Task: estimate the PBE result for Si2GeO6 [No. 21] (remark: doubtful: the cell and its end members may not have kept one structure).
Answer: mixing enthalpy with respect to P6222 SiO2 and P6222 GeO2 4.638 meV atom⁻¹

Task: estimate the SevenNet-l3i5 (machine-learned potential) result for Th2S3-type Ti2O3 [Pnma].
Answer: E_f -2.85 eV/atom
Experiment gives Ti2O3 (R-3c) a formation enthalpy of -1521.6 kJ/mol (298 K).

Task: estimate the PBE result for the (001) surface of Ru2Rh [C2/c] (8.5 Å film).
Answer: electronic DOS in a window of about ±0.2 eV centered on the Fermi energy 1.190 states/eV per atom

Task: estimate the PBEsol result for In4AlN5 [No. 12].
Answer: softest optical mode frequency at q = 0 (negative if unstable) 111.8 cm⁻¹

Task: estimate the PBEsol result for a (100)-oriented surface of ZrTiSi2 [No. 31] (9.2-Å-thick slab).
Answer: work function 3.75 eV

Q: What does HSE06@PBE give for O-site As (As_O) in Y2O3 [No. 167] (substituted fraction x = 1/18)?
A: The calculated maximum bandgap in the neighbourhood of the Fermi energy is 2.007 eV, the calculated energy separation between the highest filled and lowest empty states is 1.198 eV, the total spin moment ms of the cell is 1 μB and the largest atomic spin magnetic moment is 0.272 μB.
Experimentally, undoped Y2O3 (Ia-3) has a band gap of 5.6 eV (approximate value).

Q: What does PBE give for a neutral Au vacancy in LiAuS [Fddd] (24-atom cell)?
A: The average outward displacement of the defect's nearest neighbors is -0.032 Å and the max. displacement of host atoms is 0.167 Å.

Task: estimate the LDA result for the (110) surface of RuIr [P4/mmm] (9.6 Å film).
Answer: electronic DOS in a window of about ±0.2 eV centered on the Fermi energy 1.320 states/eV per atom

Task: estimate the r2SCAN result for a (10-10)-oriented surface of Pt2Si [No. 189] (11.2-Å-thick slab).
Answer: electronic DOS in a window of about ±0.2 eV centered on the Fermi energy 0.257 states/eV per atom

Q: What does PBEsol give for a (0001)-oriented film of Ag (slab thickness of about 7 Å)?
A: The lattice constant a is 2.852 Å, the mean nearest-neighbor separation is 2.852 Å and the distance between the outermost atomic planes is 4.667 Å.

Task: estimate the PBE result for a (001)-oriented surface of ullmannite-type PdSbS [No. 198] (6.3-Å-thick slab).
Answer: electronic DOS in a window of about ±0.2 eV centered on the Fermi energy 0.504 states/eV per atom

Task: estimate the PBE result for Ge substituting for Sb in Ga4PAs2Sb [R3m] (1 in 4) (remark: doubtful: the moment doesn't fit the electron count, so bands are partly filled on this k-mesh).
Answer: total spin moment ms of the cell 0.536 μB and largest atomic spin magnetic moment 0.041 μB

Task: estimate the PBE+D3(BJ) result for SnPtS2Se2 [No. 156].
Answer: lattice constant a 3.696 Å and unit cell dimension c 11.09 Å

Task: estimate the PBE result for Ba2SrCdFe2O6 [No. 12].
Answer: volumetric mass density 5.983 g cm⁻³, mean nearest-neighbor separation 2.158 Å, lattice constant a 9.423 Å, lattice constant b 5.834 Å, unit cell dimension c 6.940 Å and conventional unit cell angle β 96.94 °

Q: What does r²SCAN+D3(BJ) give for N-site O (O_N) (site 4 of 4) in alpha-Si3N4 (substituted fraction x = 1/16)?
A: The calculated maximum bandgap in the neighbourhood of the Fermi energy is 4.921 eV and the calculated energy separation between the highest filled and lowest empty states is 0.000 eV.
In the lab, undoped Si3N4 (P31c) shows an optical gap of 5.6 eV (powder, diffuse reflectance edge).

Task: estimate the PBE+D3(BJ) result for a neutral S vacancy defect (v_S) (site 2 of 5) in Hf3S5Se [No. 156] (vs. pure elements, 36 atoms/cell) (remark: doubtful).
Answer: energy of formation 4.30 eV

Task: estimate the PBEsol result for P-site S (S_P) in WP [No. 187] (substituted fraction x = 1/18).
Answer: lattice constant a 3.212 Å, unit cell dimension c 3.190 Å, mean dopant-site bond length (CN = 6) 2.444 Å and volumetric strain based on volume per atom -0.044 %

Task: estimate the PET-OMat-S (machine-learned potential) result for Ru5Ni [No. 31].
Answer: bulk modulus B 279 GPa

Q: What does HSE06 give for a two-dimensional crystal of 3R-MoS2 (1L)?
A: The ionization potential is 6.35 eV.
Measurements on MoS2 (2H monolayer, P63/mmc) find an ionisation energy of 6.02 eV (monolayer, UPS).

Q: What does rev-vdW-DF2 give for a two-dimensional crystal of CdPbO2 [No. 99] (2-layer-thick film)?
A: The cleaving energy is 0.35 J m⁻².

Task: estimate the SevenNet-0 (machine-learned potential) result for A15 Nb3Bi.
Answer: E_f 0.08 eV/atom

Task: estimate the HSE06@PBE result for the (11-20) surface of InGaPAs [R3m] (6.2 Å film).
Answer: ionization potential 5.50 eV

Task: estimate the r2SCAN result for ScGa3O6 [R-3].
Answer: average electron effective mass 0.36 m₀

Task: estimate the PET-MAD-S 1.6 (machine-learned potential) result for Pb5SeTe4 [C2/m].
Answer: atomic volume 34.0 Å^3/atom

Task: estimate the PET-OMAD-S (machine-learned potential) result for a neutral Cu vacancy defect (v_Cu) (site 1 of 2) in Mg3CdCu8 [No. 115] (vs. pure elements, 24 atoms/cell).
Answer: energy of formation 1.09 eV

Q: What does LDA give for a (110)-oriented surface of CoNiSi4 [No. 141] (7.6-Å-thick slab)?
A: The work function is 5.18 eV.

Q: What does vdW-DF-cx give for a (100)-oriented surface of stishovite (SiO2) [No. 136] (10.5-Å-thick slab)?
A: The conduction band minimum below the vacuum level is 3.97 eV.
When SiO2 (amorphous) is measured, the electron affinity is 0.9 eV (298 K).

Task: estimate the PBE+SOC result for NiRu [No. 166].
Answer: electronic DOS in a window of about ±0.2 eV centered on the Fermi energy 1.375 states/eV per atom and avg. Fermi velocity vF 3.526 10⁵ m/s

Task: estimate the PBEsol result for a (100)-oriented surface of InGaAs2 [No. 31] (4.2-Å-thick slab).
Answer: conduction band minimum below the vacuum level 3.68 eV

Q: What does PBE give for N-site C (C_N) (next to 4 Y) in GaY2N3 [No. 156] (substituted fraction x = 1/12)?
A: The total spin moment ms of the cell is 1 μB and the largest atomic spin magnetic moment is 0.470 μB.

Q: What does PET-OMat-S (machine-learned potential) give for hexagonal NiSe [P63/mmc]?
A: The atomic volume is 15.4 Å^3/atom.
Measurements on it find a volume of 15.55 Å³/atom (diffraction).

Task: estimate the r2SCAN result for SiGe4C7 [No. 8] (remark: doubtful: the cell and its end members may not have kept one structure).
Answer: mixing enthalpy with respect to Cm Si5C7 and Cm Ge5C7 91.83 meV atom⁻¹